Computed values

According to DFT (r2SCAN), the nickel germanide NiGe2 (space group Pnnm) (on the lattice of PtGe2) has a calculated energy band gap of 0.00 eV.
At the hybrid DFT (HSE06) level, the indium aluminum arsenide In6AlAs7 (space group R3m) shows a calculated energy band gap of 0.60 eV.
At the HSE12s+SOC level, the Zn-Sc-Zr compound ZnSc2Zr (space group P4/mmm) shows a calculated energy band gap of 0.00 eV.
According to hybrid DFT (HSE06), TiSi2C3 (space group I-4m2) (+1.5% uniaxial strain along [001], other dimensions held) has a calculated energy band gap of 1.65 eV.
According to GW (G0W0@PBEsol), 2H-MoTe2 (+3% shear strain between [1-100] and [0001]) has a calculated energy band gap of 0.96 eV. When unstrained MoTe2 (2H (alpha), P63/mmc) is measured, the band gap is 0.96 eV (77 K, scanning tunneling spectroscopy).
According to mTASK, Sr3STe2 (space group P-3m1) has a calculated energy band gap of 3.47 eV.
At the BEEF-vdW level, Sr5CaAg4Zn2 (space group C2/m) shows a calculated energy band gap of 0.00 eV.
At the hybrid DFT (HSE06) level, the lanthanum gold boride LaAu3B (space group Pm-3m) shows a calculated energy band gap of 0.00 eV.
At the hybrid DFT (HSE06) level, the potassium hafnium ruthenium oxide K2HfRuO6 (space group Fm-3m) (remark: doubtful: the cells may be in different spin or electronic states, so their differences needn't come from the stated change) shows a calculated energy band gap of 0.00 eV.
According to HSE12, La2Ag4ZnIn3 (space group Amm2) has a calculated energy band gap of 0.00 eV.
According to hybrid DFT (HSE06), the cesium beryllium antimonide CsBeSb (space group P-6m2) has a calculated energy band gap of 1.28 eV.
According to CAM-B3LYP, GePb2Te3 (space group P-3m1) has a calculated energy band gap of 3.32 eV.